{"compound": "rock-salt lead telluride", "method": "r2SCAN+rVV10", "volume [Å³/atom]": 34.2, "experiment": "volume 33.73 Å³/atom (diffraction)"}
{"compound": "ZrPbCa2O6", "space_group": "P21/c, monoclinic", "method": "r2SCAN", "density [g/cm³]": 5.95, "energy above competing phases [meV/atom]": 12, "cohesive energy [eV/atom]": 5.74}
{"compound": "Ti12Zr3PdPb16O48", "space_group": "I4mm, tetragonal", "method": "r2SCANh", "net magnetic moment [μB/atom]": 0.00}
{"compound": "Lu2BaSe4", "space_group": "Pnma, orthorhombic", "method": "DD-RSH-CAM with spin-orbit coupling", "calculated excess of the least direct gap over the band gap by DD-RSH-CAM [eV]": 0.00}